DFT results

When TaNbW2 (P2/m) is calculated with PBE, the atomic volume is 17.0 Å3/atom.
When unstrained CuGaO2 (rhombohedral delafossite, R-3m) is measured, the highest zone-centre phonon is 729 cm⁻¹ (Raman spectroscopy). We ran PBEsol on 2H-CuGaO2 (P63/mmc) (+3% biaxial strain in the (0001) plane, other dimensions held) (remark: without LO-TO splitting) and found that its highest phonon wavenumber at q = 0 (without LO–TO splitting) is 708 1/cm.
We ran SevenNet-l3i5 (machine-learned potential) on rhombohedral BaTiO3 (R3m) (-3.6% uniaxial strain along [1-100]) and found that its E_strain is 8.309 meV/atom and its σ_uniaxial (tensile > 0) is -6.619 GPa.
When TiSi₅N₈ (F4̄3m) is calculated with GFN1-xTB (tight binding), the calculated minimum direct band gap is 1.509 eV.
We ran MACE-MPA-0 (machine-learned potential) on NaLiNb₂O₆ (R3) (+0.75% shear deformation between [0001] and [11̄00]) and found that its E_strain is 0.063 meV/atom and its shear stress component is 0.225 GPa.
When Co3GeSnS2 (R-3m) (spins alternating (0001) planes) is calculated with PBEsol (remark: doubtful), the net magnetization is 0.00 μB per atom.
We ran r2SCAN on CoPd₃Cu₂Sn₆ (P3̄m1) (-3% uniaxial deformation along [0001], cell otherwise fixed) and found that its E_strain is 9.510 meV/atom and its σ_uniaxial (tensile > 0) is -5.946 GPa.
When ZrMo₂ Laves phase (ε_[110] = -0.8%, uniaxial) is calculated with r2SCAN, the DOS near E_F (about ±0.2 eV) is 0.511 states/eV per atom, the E_strain is 0.698 meV/atom and the σ_uniaxial (tensile > 0) is -1.439 GPa.
When Ca2ZnN2 (I4/mmm) (+2.4% uniaxial strain along [110]) is calculated with PBE (remark: doubtful), the ε_s is 17.5.
We ran r2SCAN on ZnHg5Te6 (P31m) and found that its heat of formation is -0.25 eV per atom.
When NbAs₂ (I4/mmm) is calculated with MACE-MPA-0 (machine-learned potential), the K_0 is 171 GPa.
When rock-salt CaTe (Fm-3m) is calculated with r2SCAN (remark: without LO-TO splitting), the highest phonon wavenumber at q = 0 (without LO–TO splitting) is 160 1/cm.